Formula  Symmetry  Method  Volume [Å3/atom]  expt.
Sc₂SeO₆  P2₁2₁2₁  r2SCAN  11  -
HoNiC₂  Amm2  r2SCAN  12  volume = 11.90 Å³/atom (diffraction)
CdSb₂  P3̄m1  r²SCAN+D4  28  -
ErBiCl₆  Amm2  r²SCAN+rVV10  24  -
Ba₂Ag₃Hg₂  Cmcm  r2SCAN  29  -
MgPdF₆  Fm3̄m  r2SCAN  15  MgPdF6 (R-3): volume = 12.06 Å³/atom (diffraction)
ThMnAl  Imma  r²SCAN+rVV10  21  -
manganese disilicide  P4/mmm  r2SCAN  13  -